Calculated properties

## SnSb2Te4, 2D sheet, -1.5% in-plane biaxial strain
DFT-PBEsol results
avg. NN distance r_NN: 3.022 Å
geometric thickness (center to center of the outermost atoms): 11.17 Å
smallest first-neighbour distance of tin: 3.098 Å
longest Sn–X distance (X = first-shell neighbor): 3.098 Å

## ordered Si0.5Ge0.5 (#156)
GFN1-xTB (tight binding) results
compression modulus: 76 GPa

## SrHfNi2Sb2 (R3m)
MACE-MPA-0 (machine-learned potential) results
remark: without LO-TO splitting
top zone-centre optical mode: 193 cm⁻¹

## ordered In0.25Ga0.75S (#156), (0001) plane strained biaxially by +2%, remaining dimensions unchanged
r2SCAN+D3(BJ) results
calculated lowest direct bandgap: 1.455 eV

## Ge5Si2C (#156)
DFT (LDA) results
remark: doubtful
electronic DOS in a window of about ±0.2 eV centered on the Fermi energy: 0.067 states/eV per atom

## Zr8Mo4CN3 (P-3m1), at 4 GPa
DFT (r2SCAN) results
lattice parameter along the a axis: 3.166 Å
cell parameter along the c axis: 28.98 Å
density ρ: 7.709 g cm⁻³
avg. NN distance r_NN: 2.432 Å
smallest first-neighbour distance of zirconium: 2.266 Å
longest Zr–X distance (X = first-shell neighbor): 2.279 Å

## ZrSiS (#129), -2.4% (001) biaxial strain
DFT-PBEsol results
calculated band-gap energy: 0.0 eV
experiment: unstrained ZrSiS (tetragonal layered, P4/nmm): band gap 0 eV (metallic, no gap)

## SbAlPAs (P3m1)
DFT-PBEsol results
lowest optical phonon frequency at Γ (imaginary shown as negative): 36.34 cm⁻¹

## ordered Ga0.5Al0.5Sb (#115), +3% [110] uniaxial strain, lateral dimensions fixed
PET-OMat-S (machine-learned potential) results
remark: without LO-TO splitting
top zone-centre optical mode: 305 cm⁻¹

## ordered Ge0.5Si0.5O2 (#69), at p = 12 GPa
MACE-MPA-0 (machine-learned potential) results
volume per atom: 18 Å³/atom

## ordered Ge0.25Si0.75 (#160), +1% (0001) biaxial strain
DFT-PBEsol results
lattice parameter along the a axis: 3.927 Å
cell parameter along the c axis: 18.95 Å
density ρ: 3.087 g cm⁻³
avg. NN distance r_NN: 2.375 Å
smallest first-neighbour distance of silicon: 2.353 Å
longest Si–X distance (X = first-shell neighbor): 2.411 Å

## Ba3Au2 (R-3), +2% biaxial strain in the (0001) plane
DFT-PBEsol results
lattice parameter along the a axis: 10.15 Å
cell parameter along the c axis: 18.51 Å
density ρ: 7.298 g cm⁻³
avg. NN distance r_NN: 3.247 Å
smallest first-neighbour distance of gold: 3.106 Å
longest Au–X distance (X = first-shell neighbor): 3.986 Å

## Ni9Cu3O16 (#115)
PBE+U results
total magnetic moment per atom: 0.1 Bohr magnetons per atom

## NbRu2Al (#123)
DFT (LDA) results
lattice parameter along the a axis: 3.062 Å
cell parameter along the c axis: 6.024 Å
density ρ: 9.470 g cm⁻³
avg. NN distance r_NN: 2.626 Å
smallest first-neighbour distance of aluminum: 2.615 Å
longest Al–X distance (X = first-shell neighbor): 2.615 Å

## MgGa2GeN4 (#82), -0.75% (001) biaxial strain
PET-OMat-S (machine-learned potential) results
lowest optical phonon frequency at Γ (imaginary shown as negative): 196.0 cm⁻¹

## ε-FeSi (P213), at 8 GPa
DFT-PBE results
remark: without LO-TO splitting
top zone-centre optical mode: 489 cm⁻¹
experiment: FeSi (cubic B20, P213) at ambient pressure: highest zone-centre phonon 436 cm⁻¹ (Raman scattering)